DFT (PBEsol) predicts that tetragonal VNbC (#129) has a lowest optical phonon at the zone centre (negative if imaginary) of 171.2 cm⁻¹, a resistivity from phonons at 300 K (in the basal plane) of 11.81 μΩ cm, an electron-phonon coupling constant λ of 0.305 and an electrons' mean free path at 300 K of 9.604 nm.

DFT (PBEsol) predicts that monoclinic SnCa<sub>2</sub>F<sub>8</sub> (#12) has an elastic Debye temperature of 368.2 K.

HISS predicts that tetragonal AgPd<sub>2</sub>Hf (#123) has a lowest optical phonon at the zone centre (negative if imaginary) of 34.53 cm⁻¹.

DFT (PBEsol) predicts that hexagonal Nb<sub>3</sub>AsP<sub>2</sub> (#187) has a volume of 16 Å³/atom.

HSE06 hybrid DFT gives wolframite-type MoNiO<sub>4</sub> (uniaxial strain ε = -1.2% along [100]) (remark: not the ground state) a lowest optical phonon at the zone centre (negative if imaginary) of 101.7 cm⁻¹.

DFT (PBEsol) predicts that trigonal Hf<sub>3</sub>C<sub>2</sub>F (#164) has a bulk modulus of 154 GPa.

MS-B86bl gives orthorhombic SrSbAs (#63) (remark: doubtful: it includes the strain energy of another functional's geometry) a formation energy of -0.7 eV/atom.

RPA@r2SCAN gives rhombohedral Al<sub>2</sub>ScYO<sub>6</sub> (#148) a formation energy of -3.5 eV/atom.

DFT (PBEsol) predicts that ilmenite-type MnNaCl<sub>3</sub> (remark: without LO-TO splitting) has a highest zone-center phonon of 239 cm-1.

vdW-DF3-opt2 gives Ba2SrGa2 (P-3m1) a density of states within about 0.2 eV of the Fermi level of 0.773 states/eV per atom.

rVV10 predicts that monoclinic SeOF<sub>2</sub> (#11) (at 1 gigapascals) (remark: without LO-TO splitting) has a highest zone-center phonon of 963 cm-1.

MACE-MPA-0+D3(BJ) (machine-learned potential) gives AlPSiS (P3m1) a volume of 21 Å³/atom.

r2SCAN+rVV10 gives trigonal ordered Hf<sub>0.75</sub>Ti<sub>0.25</sub>Se<sub>1.25</sub>Te<sub>0.75</sub> (#156) (at 4 gigapascals) a density of states within about 0.4 eV of the Fermi level of 0.272 states/eV per atom.

r2SCAN meta-GGA gives trigonal Mg<sub>3</sub>Cd<sub>3</sub>S<sub>2</sub>Se<sub>4</sub> (#156) a formation energy of -1.2 eV/atom.

DFT (PBEsol) predicts that trigonal ScCsSe<sub>2</sub> (#164) has a lowest optical phonon at the zone centre (negative if imaginary) of 52.52 cm⁻¹, a mean electronic relative permittivity of 6.913 and a long-wavelength refractive index (mean over directions) of 2.629.

DFT (PBEsol) gives GaAlBAs3 (P3m1) (at 2.5 GPa) a theoretical smallest direct gap of 0.320 eV.

DFT-LDA gives orthorhombic CaHN (#62) a formation energy of -1.1 eV/atom.

vdW-DF-C09 gives orthorhombic In<sub>2</sub>S<sub>3</sub> (#60) a theoretical smallest direct gap of 0.476 eV. In experiments on In2S3 (β, I41/amd), the smallest direct gap is 2.03 eV (300 K, optical).

r2SCAN+rVV10 predicts that rhombohedral NbWS<sub>2</sub>Se<sub>2</sub> (#160) has a density of states within about 0.2 eV of the Fermi level of 0.461 states/eV per atom.

HSE03 predicts that monoclinic NiVSi (#12) has a theoretical band gap of 0.0 eV.

DFT-LDA predicts that Ag4Ni (C2/m) has a density of states within about 0.4 eV of the Fermi level of 0.620 states/eV per atom.

M05 predicts that trigonal K<sub>3</sub>HCl<sub>2</sub> (#164) (uniaxial ε_[11-20] = +1.5%, ε<sub>⊥</sub> = 0) has a theoretical smallest direct gap of 6.125 eV.

DFT (PBEsol) gives tetragonal BaO<sub>2</sub> (#139) (uniaxial strain ε = +1.5% along [001]) a lowest optical phonon at the zone centre (negative if imaginary) of 150.3 cm⁻¹, a mean electronic relative permittivity of 3.644, a long-wavelength refractive index (mean over directions) of 1.909 and a birefringence (extraordinary less ordinary index) of 0.039. Experimentally, unstrained BaO2 (I4/mmm) has a refractive index of 1.85 (at 589 nm, greatest principal value).

r2SCAN+rVV10 gives SnBiO2I (I4mm) a formation energy of -1.3 eV/atom.

DFT (PBEsol) predicts that Na2HgSe2 (I4/mmm) (+1.6% biaxial strain in the (001) plane) has a theoretical smallest direct gap of 1.451 eV.

DD-RSH-CAM predicts that tetragonal RbCsTe (#129) (under biaxial strain of -3% in the (001) plane) has a theoretical smallest direct gap of 3.727 eV.

DFT (PBEsol) predicts that MgCd4Se5 (R3m) (remark: doubtful) has a mean electronic relative permittivity of 7.187, a mean lattice thermal conductivity at 300 K of 5.954 W/(m K), a lattice thermal conductivity across the c axis at 300 K of 6.481 W/(m K), a mean lattice thermal conductivity at 300 K with a single isotope of each element of 6.085 W/(m K) and a long-wavelength refractive index (mean over directions) of 2.681.

HSE06 hybrid DFT gives antiperovskite AlTi<sub>3</sub>C (uniaxial ε_[110] = +2.25%, ε<sub>⊥</sub> = 0) a theoretical band gap of 0.0 eV.

DSH predicts that tetragonal ordered PbS<sub>0.5</sub>Se<sub>0.5</sub> (#141) has a theoretical band gap of 0.6 eV. In the lab, PbS0.5Se0.5 (alloy, Fm-3m) shows a band gap of 0.33 eV (300 K).

PET-OMat-S (machine-learned potential) predicts that tetragonal In<sub>2</sub>ZnTi<sub>2</sub>Zr (#139) has a volume of 19 Å³/atom.

MACE-MPA-0 (machine-learned potential) predicts that tetragonal Al<sub>2</sub>Pt<sub>2</sub>La (#123) has a volume of 20 Å³/atom.

HSE06 hybrid DFT gives cubic TiCu<sub>3</sub>LiTe<sub>4</sub> (#215) a formation energy of -0.6 eV/atom.